Calculated properties

FeNbS2Se2 [P-6m2, No. 187] by r2SCAN (remark: doubtful: it includes the strain energy of another functional's geometry) => E_f -0.7 eV per atom
Si2GeSn [Cm], +1% biaxial strain in the (001) plane, other dimensions held by PBEsol => calculated energy band gap 0.0 eV
AuTlO2 [R-3m, No. 166] by PBE => calculated energy band gap 0.0 eV
WMo2VS8 [Imm2, No. 44], [001]–[010] shear strain: +2.25% by PBE+rVV10L => density of states N(E) averaged over approximately E_F ± 0.4 eV 0.233 states/eV per atom
cubic LaAlO3 [Pm-3m, No. 221], ε_[110] = +1.5%, uniaxial by r2SCAN+D4 => calculated minimum direct band gap 3.975 eV [lab value: unstrained LaAlO3 (perovskite, R-3c): band gap 5.6 eV]
In2NSb [Cm, No. 8], ε_[100] = -1.2%, uniaxial by PBE => mean atomic volume 25 Å³ per atom
In5GaNAs5 [Cm], +1.5% uniaxial strain along [001] by PET-OMat-S (machine-learned potential) => elastic strain energy 1.121 meV per atom, uniaxial stress σ (positive in tension) 0.912 GPa
Mn4Co11Ge5 [R-3m] by PBE => E_f -0.2 eV per atom
Fe [Fm-3m, No. 225] by PBEsol (remark: doubtful) => calculated density 9.423 g/cm3, nearest-neighbor distance averaged over all atoms 2.405 Å, a 3.402 Å, mean distance between the iron site and the 12 closest atoms 2.405 Å [lab value: Fe (Fm-3m): a = 3.577 Å (nanostructure); Fe (Im-3m): density 7870 kg/m³, or 7.87 g/cm³ (at STP)]
TaVN2 [Imm2, No. 44] by r2SCAN => mean atomic volume 10 Å³ per atom
zinc-blende GaBi by PBE => mean atomic volume 34 Å³ per atom
Fe2Pt3 [R-3m, No. 166], spin polarisation off by rev-vdW-DF2 => mean atomic volume 14 Å³ per atom
tetragonal rutile SnO2, biaxial ε_∥ = -1.5%, (001) plane by rigid-ion Morse (force field) => elastic strain energy 7.067 meV per atom, mean in-plane normal stress in the tension-positive convention -6.430 GPa
ZrTaNb4N6 [C2/m, No. 12], biaxial ε_∥ = -1%, (100) plane by PBEsol => mean atomic volume 11 Å³ per atom
ordered Hf0.5Zr0.5N [P-6m2, No. 187], biaxial ε_∥ = +2.25%, (10-10) plane by PBE (remark: doubtful) => mean Fermi velocity ⟨v_F⟩ 4.677 10⁵ m/s
berlinite AlPO4, biaxial ε_∥ = +1%, (0001) plane by PBE => mean atomic volume 14 Å³ per atom [lab value: unstrained AlPO4 (P3221): volume 12.88 Å³/atom (298 K, diffraction)]
NiBr2 [P-3m1, No. 164] by LDA (VWN) => net spin moment 0.7 Bohr magnetons per atom
Zr3Si3N8 [P-6, No. 174], constrained to the Ge3Si3N8 lattice by PBEsol (remark: doubtful) => one-third of the trace of the high-frequency dielectric tensor 6.998, static refractive index n(0) averaged over directions 2.645
Ta2VC2Si [I4mm, No. 107], constrained to the Ta2NbC2Si lattice by PBE => density of states N(E) averaged over approximately E_F ± 0.2 eV 0.378 states/eV per atom
BaB2S4 [Cc, No. 9], biaxial ε_∥ = -1.2%, (100) plane by PBEsol+D3 => mean atomic volume 20 Å³ per atom [lab value: unstrained BaB2S4 (Cc): volume 20.99 Å³/atom (diffraction)]
BaGe [Cmcm], +2% uniaxial strain along [001], other dimensions held by PBE (remark: doubtful: it includes the strain energy of another functional's geometry) => elastic strain energy -5.641 meV per atom
ice VIII (H2O) by PBE+D4 (remark: doubtful: it includes the strain energy of another functional's geometry) => relative total energy (C2221 phase taken as zero) 4.34 meV per atom
NbWS3Se [P3m1], +2% uniaxial strain along [11-20] by PBE+D3(BJ) => a 3.263 Å, cell length c 12.11 Å, calculated density 6.638 g/cm3, nearest-neighbor distance averaged over all atoms 2.453 Å, shortest Nb–neighbor distance in the first coordination shell 2.454 Å, maximum distance from Nb to its first-shell neighbors 2.468 Å
Cr3Co3Ge2 [P-6m2] by MACE-MPA-0 (machine-learned potential) => E_f 0.0 eV per atom
Sb7As [R3m, No. 160] by PBE => bulk modulus K 34 GPa
BiRuO3 [R3c], +6.75% shear strain between [0001] and [1-100] by LAK => density of states N(E) averaged over approximately E_F ± 0.2 eV 0.625 states/eV per atom
C15 TaV2 [Fd-3m] by RPBE => E_f -0.1 eV per atom
ordered Cd0.25Mg0.75S0.5Te0.5 [Cmm2, No. 35] by HSE06@PBE => calculated minimum direct band gap 2.161 eV
GaAl2AsSb2 [Imm2], at 4.5 GPa by PBEsol => mean atomic volume 25 Å³ per atom
Ta3NbO10 [Pm], -0.5% uniaxial strain along [010] by PBEsol => calculated minimum direct band gap 2.475 eV
ZB InP by PBE+D3(BJ) (remark: without LO-TO splitting) => highest-frequency Γ mode without LO–TO splitting 302 cm^-1 [lab value: highest zone-centre phonon 306.9 cm⁻¹ (zinc blende (B3), confocal micro-Raman)]
ordered Sn0.5Ge0.25Si0.25 [P3m1, No. 156], ε_[0001] = +3%, uniaxial by LDA (remark: doubtful) => elastic strain energy 7.599 meV per atom